First-principles data

1. CaFe2O4-type BaLa2O4: r2SCAN+rVV10 theoretical band-gap energy 3.5 eV
2. rhombohedral BaGa2As2O7 [R32, rhombohedral]: DFT-HSE06 theoretical band-gap energy 5.4 eV
3. hexagonal CaZn2N2 [P63/mmc, hexagonal]: DFT-HSE06 theoretical band-gap energy 1.6 eV [lab value: CaZn2N2 (trigonal, isostructural to CaMg2N2, P-3m1): band gap = 1.98 eV (ceramic, 10 K, photoluminescence)]
4. monoclinic LiVO2F2 [P21/m, monoclinic]: r2SCAN+U theoretical band-gap energy 2.4 eV
5. tetragonal K2Cd3Te4 [P42/mcm, tetragonal]: DFT-HSE06 theoretical band-gap energy 2.0 eV [lab value: K2Cd3Te4 (phase not stated): band gap = 2.26 eV]
6. tetragonal Ti6Sb2H [P-4m2, tetragonal]: DFT-r2SCAN theoretical band-gap energy 0.0 eV
7. monoclinic Al2Se3 [Cc, monoclinic]: DFT-HSE06 theoretical band-gap energy 2.9 eV [lab value: band gap = 3.1 eV]
8. trigonal RbKPtC2 [P-3m1, trigonal]: r2SCAN+rVV10 theoretical band-gap energy 1.1 eV
9. HgAu2S2 [C2/c]: DFT-HSE06 theoretical band-gap energy 1.4 eV
10. monoclinic CsPbAs [C2/m, monoclinic]: DFT-HSE06 theoretical band-gap energy 0.3 eV
11. monoclinic NiSbF8 [C2/m, monoclinic]: r2SCAN+U theoretical band-gap energy 1.1 eV
12. hexagonal BaRhPdZn3 [P-6m2, hexagonal]: DFT-r2SCAN theoretical band-gap energy 0.0 eV
13. cubic perovskite CsCdF3 [Pm-3m, cubic]: DFT-HSE06 theoretical band-gap energy 5.5 eV
14. monoclinic AgMgF5 [P21/m, monoclinic]: DFT-r2SCAN theoretical band-gap energy 1.7 eV
15. orthorhombic PbBrCl [Pnma, orthorhombic]: G0W0 with spin-orbit coupling theoretical band-gap energy 4.4 eV
16. NaAg2PO4 [I-42m]: DD-r2SCANH with spin-orbit coupling theoretical band-gap energy 4.0 eV